Compound; Symmetry; Case; Theory; Remark; Result; lab value
VTiCl6; #162; uniaxial strain ε = -0.8% along [0001]; vdW-DF-cx; -; "D(E) averaged from about 0.2 eV below to about 0.2 eV above E_F 0.680 states/eV per atom; spin polarization P close to the Fermi level 75.15 %; largest atomic spin magnetic moment 1.797 Bohr magnetons"; -
MoSi2-type Ni2Ta; -; -; DFT (PBE); -; cell volume per atom 13.3 Å³ per atom; volume 13.23 Å³/atom (diffraction)
TiSnMn2O6; #146; -; MACE-MPA-0 (machine-learned potential); -; bulk modulus 163 GPa; -
rock-salt CaS; Fm-3m; at 1 GPa; PET-MAD-S 1.6 (machine-learned potential); -; cell volume per atom 22.9 Å³ per atom; CaS (Fm-3m) at ambient pressure: volume 23.03 Å³/atom (diffraction)
InAgCs2F6; #225; keeping the Cs2NaInF6 lattice; PBE0; -; theoretical energy gap 4.66 eV; -
AlGa2PAs2; #156; -; DFT-LDA; -; theoretical energy gap 0.94 eV; -
Bi2Ru; #58; -; rev-vdW-DF2; -; "D(E) averaged from about 0.2 eV below to about 0.2 eV above E_F 0.293 states/eV per atom; arithmetic mean of the Voigt and Reuss shear moduli 53.79 GPa; Hill Young's modulus E_H 134.7 GPa; Poisson's ratio (Hill) 0.252; longitudinal wave speed c_L in a polycrystal 3.776 km/s; shear sound speed (polycrystalline) 2.174 km/s"; -
Ge3N4; #220; -; DFT (r2SCAN); -; ΔH_f -0.11 eV per atom; Ge3N4 (phase not stated): formation enthalpy -0.0967 eV/atom (298 K)
pyrochlore Lu2Ti2O7; Fd-3m; -; DFT (PBEsol); -; cell volume per atom 11.3 Å³ per atom; -
Pt5CoGeSi5; #6; -; PET-OMat-S (machine-learned potential); -; cell volume per atom 14.5 Å³ per atom; -
AuAg9InGe; Pm; -; DFT (PBEsol); -; "density ρ 10.98 g/cm^3; avg. NN distance r_NN 2.859 angstrom; unit-cell parameter a 5.809 angstrom; lattice parameter b 4.074 angstrom; cell length c 9.127 angstrom; lattice parameter β (conventional cell) 108.4 deg"; -
Zn2SiO4; I-42m; -; PET-OMat-S (machine-learned potential); -; cell volume per atom 12.8 Å³ per atom; Zn2SiO4 (R-3): volume 12.46 Å³/atom (diffraction)
Ba5Cl2Br8; #85; -; r²SCAN+rVV10; doubtful; direction-averaged hole mass m_h (harmonic mean) 1.804 m_0; -
vacancy-ordered double perovskite SnRb2Cl6; -; +3% strain along [110], no Poisson relaxation; DFT (PBEsol); -; "avg. NN distance r_NN 2.698 angstrom; minimum first-shell coordination distance d_min of Cl 2.445 angstrom; maximum distance from Cl to its first-shell neighbors 2.450 angstrom"; -
TaP; #109; under +3.38% shear between [100] and [001]; hybrid DFT (HSE06); doubtful: the step to a band edge, which was taken from another method's bands, may not hold here; theoretical energy gap 0.00 eV; unstrained TaP (I41md): band gap 0 eV (metallic, no gap)
Ga3In2As5; #5; -; PET-MAD-S 1.6+D3(BJ) (machine-learned potential); -; cell volume per atom 24.5 Å³ per atom; -
AlGa2N3; #156; under biaxial strain of +1.5% in the (0001) plane; MACE-MPA-0+D3(BJ) (machine-learned potential); without LO-TO splitting; highest phonon wavenumber at q = 0 (without LO–TO splitting) 743 1/cm; -
RuHfP; #189; under biaxial strain of -3% in the (11-20) plane; DFT (PBEsol); -; cell volume per atom 14.1 Å³ per atom; -
cubic TiCaO3; -; -; WC; doubtful: it includes the strain energy of another functional's geometry; ΔH_f -3.20 eV per atom; TiCaO3 (Pnma): formation enthalpy -1660.6 kJ/mol, or -3.4422 eV/atom (298 K)
CuPtIr; #156; -; PET-OMat-S (machine-learned potential); -; cell volume per atom 14.1 Å³ per atom; -
AlKF4; #119; under +1.5% shear between [100] and [001]; DFT (PBE); -; "avg. NN distance r_NN 1.889 angstrom; minimum first-shell coordination distance d_min of F 1.704 angstrom; maximum distance from F to its first-shell neighbors 1.705 angstrom"; -
AlGaMg3O6; #160; +1.5% strain along [0001], no Poisson relaxation; r²SCAN+rVV10; doubtful; direction-averaged hole mass m_h (harmonic mean) 2.862 m_0; -
ZrBaO3; #140; uniaxial strain ε = -0.5% along [001]; DFT (PBEsol); -; minimum optical phonon frequency ω_min at the Γ point (imaginary modes negative) -31.63 1/cm; -
Bi2Se2Te; #119; -; DFT-LDA; -; cell volume per atom 35.0 Å³ per atom; Bi2Se2Te (R-3m): volume 29.43 Å³/atom (diffraction)
β-Si3N4; -; 10 GPa; WC; -; electron effective mass m* 0.49 m_0; Si3N4 (amorphous): electron mass 0.5 m_e (film, approximate value)
double perovskite LaNaCs2Cl6; -; -; DFT (PBE); -; "unit-cell parameter a 11.15 angstrom; density ρ 3.066 g/cm^3; avg. NN distance r_NN 3.012 angstrom"; "a = 10.992 Å (elpasolite (cubic K2NaAlF6 type), powder X-ray diffraction); LaNaCs2Cl6 (elpasolite, Fm-3m): density 3.26 g/cm³ (single crystal, Ce-doped)"
PdTeSe; #156; under biaxial strain of +1.5% in the (0001) plane; PBE+D3(BJ); -; "unit-cell parameter a 3.964 angstrom; cell length c 4.784 angstrom; density ρ 7.984 g/cm^3; avg. NN distance r_NN 2.623 angstrom; minimum first-shell coordination distance d_min of Pd 2.598 angstrom; maximum distance from Pd to its first-shell neighbors 2.672 angstrom"; -
HfVS4; P-6m2; +1.6% biaxial strain in the (0001) plane, other dimensions held; PBE+D3(BJ); -; "D(E) averaged from about 0.2 eV below to about 0.2 eV above E_F 0.329 states/eV per atom; spin polarization P close to the Fermi level -48.57 %; largest atomic spin magnetic moment 0.850 Bohr magnetons; average of the two in-plane principal stresses (tension taken as positive) 3.214 GPa"; -
ReW2; #69; +2% biaxial strain in (001), no Poisson relaxation; DFT-LDA; -; "D(E) averaged from about 0.2 eV below to about 0.2 eV above E_F 0.809 states/eV per atom; Fermi velocity averaged over the Fermi surface 6.380 10⁵ m/s"; -
Ag3Pt; #221; -; DFT (PBEsol); -; minimum optical phonon frequency ω_min at the Γ point (imaginary modes negative) 117.7 1/cm; -
Sc3AlN4; Cmmm; +1% uniaxial strain along [001]; DFT-LDA; -; minimum optical phonon frequency ω_min at the Γ point (imaginary modes negative) 163.2 1/cm; -
TiSnPb2O6; #123; -; MACE-MPA-0 (machine-learned potential); -; cell volume per atom 13.2 Å³ per atom; -